Computed values

Task: estimate the GGA-PBEsol result for SrCdSn2 [#38] (in the CaCdSn2 lattice).
Answer: computed band-gap energy 0.00 eV

Task: estimate the TPSS result for Rb2ScAgBr6 [#123] (P4/mmm site ordering, fraction of unlike pairs = 33%).
Answer: computed band-gap energy 0.00 eV

Task: estimate the GGA-PBEsol result for MnFe2Co [#12].
Answer: computed band-gap energy 0.00 eV

Measurements on unstrained GaP0.5As0.5 (alloy, F-43m) find a band gap of 2.0 eV (300 K).
Task: estimate the PBE+SOC result for ordered GaP0.5As0.5 [#166] (in the Al2PAs lattice).
Answer: computed band-gap energy 0.00 eV

Experimentally, Si0.5Ge0.5 (alloy, amorphous) has an optical gap of 1.45 eV (film, hydrogenated a-Si,Ge:H, about 50 at.% Ge, glow discharge, Tauc plot).
Task: estimate the HSE result for ordered Si0.5Ge0.5 [#166] ((0001)-plane biaxial strain: +1.5%, cell clamped out of plane).
Answer: computed band-gap energy 0.99 eV

Measurements on unstrained La3Tl (L1_2, AuCu3 type, Pm-3m) find a band gap of 0 eV (a metal, no gap).
Task: estimate the LDA+SOC result for La3Tl [Pm-3m] (+0.5% biaxial strain in the (001) plane).
Answer: computed band-gap energy 0.00 eV

Q: What does HSE give for Ba2YPaO6 [#225]?
A: The computed band-gap energy is 5.61 eV.

As measured, SiC (4H polytype, P63mc) has a band gap of 3.26 eV.
Q: What does r²SCAN give for 10H-carborundum [#156]?
A: The computed band-gap energy is 2.37 eV.

When AlNb3 (phase not stated) is measured, the band gap is 0 eV (a metal, no gap).
Task: estimate the DFT-LDA result for AlNb3 [#225].
Answer: computed band-gap energy 0.00 eV

Task: estimate the HSE06@PBE result for WMoSSe3 [Cm] (+5.4% shear strain between [010] and [100]) (remark: doubtful: the k-points may have missed a band edge, or a crossing of bands).
Answer: computed band-gap energy 1.20 eV

Q: What does r2SCAN+D3(BJ) give for Bi2Sb2S3Te3 [#160] ((001)-plane biaxial strain: +3%, cell clamped out of plane)?
A: The computed band-gap energy is 0.46 eV.

Q: What does r2SCAN+rVV10 give for a two-dimensional structure of indium(II) selenide?
A: The computed band-gap energy is 2.08 eV.

Experiment gives PtO2 (P-3m1) a band gap of 1.8 eV (nanostructure, quoted from Jin et al.).
Task: estimate the GW (G0W0@PBEsol) result for platinum(IV) oxide [#186] (under uniaxial strain of -3% in the [1-100] direction).
Answer: computed band-gap energy 2.57 eV

Q: What does r²SCAN give for CaLa2TiO6 [#14] (under uniaxial strain of +1.5% in the [010] direction)?
A: The computed band-gap energy is 3.68 eV.

Q: What does r²SCAN give for α-soda ash ((0001) biaxial strain, ε = +3%)?
A: The computed band-gap energy is 3.82 eV.

In experiments on AgCl (Fm-3m), the band gap is 3.2 eV (rock-salt, 300 K, indirect).
Q: What does GGA-PBE give for chlorargyrite (silver(I) chloride) (initially P21/m)?
A: The computed band-gap energy is 0.90 eV.